How well do first-principles methods describe Ba3Tm2O5Cl2 (I4/mmm)?

Lattice constant c: calculated: DFT-PBEsol 24.62 Å | lab: 24.567 Å (single crystal, 200 K, single-crystal X-ray diffraction)
Lattice constant a: calculated: DFT-PBEsol 4.335 Å | lab: 4.36 Å (single crystal, 200 K, single-crystal X-ray diffraction)